First-principles data

1. Sr in Im-3m, no. 229: PET-OMAD-S (machine-learned potential) volume 51.1 Å³/atom; vs measured: Sr (Fm-3m): volume = 56.32 Å³/atom (diffraction)
2. OsP in Pnma, no. 62: PBEsol volume 13.9 Å³/atom
3. Ti3GaN2 in P63/mmc, no. 194, 7.5 GPa: HSE06 theoretical band gap 0.00 eV
4. La2YIn3S6 in C2/m, no. 12, +1.5% isotropic strain within the (010) plane: MVS theoretical band gap 1.66 eV
5. PbS in I4/mmm, no. 139: r2SCAN+rVV10 shear modulus (Hill average) 32.81 GPa, Young's modulus (Hill average) 83.34 GPa, Poisson's ratio (Hill average) 0.270; vs measured: PbS (Fm-3m): Young's modulus = 70.2 GPa (300 K, from measured sound speeds, ultrasonic pulse-echo); PbS (cubic, Fm-3m): shear modulus = 33 GPa (293 K, polycrystal average from single-crystal data); PbS (galena, Fm-3m): Poisson's ratio = 0.28 (isotropic mean value for mineral)
6. Ba2NiPtRu2Ge4 in P-4m2, no. 115, +2.25% biaxial strain in (001), no Poisson relaxation: PBEsol (remark: doubtful) energy relative to the unstrained cell 12.66 meV/atom
7. C5H8N4O4 in Cc, no. 9, 2 GPa: r2SCAN+D3(BJ) lowest optical phonon at the zone centre (negative if imaginary) 70.38 cm⁻¹
8. Sc5Pt4Li in P4/mmm, no. 123, -0.8% isotropic strain within the (001) plane: LDA density of states within about 0.2 eV of the Fermi level 0.783 states/eV per atom
9. ScAlSi2 in P-3m1, no. 164, using the YAlSi2 cell parameters: PBEsol bulk modulus 58 GPa
10. La3Cu3Bi4 in I-43d, no. 220: r2SCAN lattice constant a 10.08 Å, density 9.357 g/cm³, mean distance to the nearest neighbour 2.888 Å, shortest distance from La to its first shell of neighbours 3.087 Å, longest distance from La to its first shell of neighbours 3.528 Å; vs measured: a = 9.97 Å
11. In8Al2AsPSb8 in C222, no. 21: r2SCAN theoretical band gap 0.32 eV
12. Ag3VSSe3 in R3m: HSE12s theoretical band gap 1.72 eV